Simulation summary

When orthorhombic NaNpCO₅ (#31) is calculated with HSE06 hybrid DFT, the theoretical energy of the lowest unoccupied state relative to the highest occupied state is 3.952 eV and the maximum site-projected spin moment is 1.561 μ_B.
When Lu substituting for Sc in ScCrS3 (R-3) (1 in 6) is calculated with optB88-vdW, the net magnetic moment of the simulation cell (spin only) is 18 μ_B and the maximum site-projected spin moment is 2.975 μ_B.
When a neutral missing zinc atom (v_{Zn}) (next to 4 Te) in monoclinic ordered Hg₀.₅Zn₀.₅S₀.₂₅Te₀.₇₅ (#8) (32-site supercell, all Δμ = 0 relative to the elemental phases) is calculated with r2SCAN+D3(BJ)-ATM (remark: doubtful: it includes the strain energy of another functional's geometry), the defect formation enthalpy ΔH_f is 2.30 eV.
We ran GGA-PBEsol on monoclinic hafnium zirconium titanium nitride (Hf₂ZrTi₃N₆) (#8) and found that its ΔH_f is -1.87 eV/atom.
When monoclinic KSnFI₂ (#11) is calculated with r2SCAN+D3(BJ), the cell volume per atom is 31.8 A^3/atom.
We ran HSE06 hybrid DFT on the (101̄0) surface plane of trigonal lanthanum bismuth selenide (La₃BiSe₂) (#164) (thickness t = 15.2 Å) (remark: doubtful: it includes the strain energy of another functional's geometry) and found that its specific surface energy is 0.93 J m-2.
We ran HSE06 hybrid DFT on a neutral Pd-on-Sn antisite in Pd8InSn2 (Immm) (33-atom cell, from the pure elements) (remark: doubtful: it includes the strain energy of another functional's geometry) and found that its defect formation enthalpy ΔH_f is 2.71 eV.
When gallium incorporated on the silicon sublattice (Ga_{Si}) (3-fold site) in orthorhombic zirconium platinum silicide (ZrPtSi₂) (#63) (1-in-36 replacement) is calculated with DFT-LDA, the density of states within about 0.4 eV of the Fermi energy is 0.262 states/eV per atom.
When the (100) surface plane of CrB-type MnB (thickness t = 8.7 Å) is calculated with HSE06 hybrid DFT, the magnetization M is 1.52 μB per atom.
We ran HSEsol on the (112̄0) surface plane of rhombohedral calcium mercury iodide (CaHgI₂) (#166) (thickness t = 19.7 Å) and found that its EA is 2.21 eV.
When hexagonal Gd2O2S (P-3m1) is calculated with GGA-PBEsol, the maximum site-projected spin moment is 6.777 μ_B. When it is measured, the ordered moment is 6.78 μB (powder, for Gd, 1.8 K, magnetisation plateau above 12 T).
We ran HSE06 hybrid DFT on the (101̄0) surface plane of hexagonal zirconium iron aluminum silicide (Zr₃FeAl₃Si₂) (#189) (thickness t = 5.7 Å) and found that its E_vac − E_F is 3.64 eV.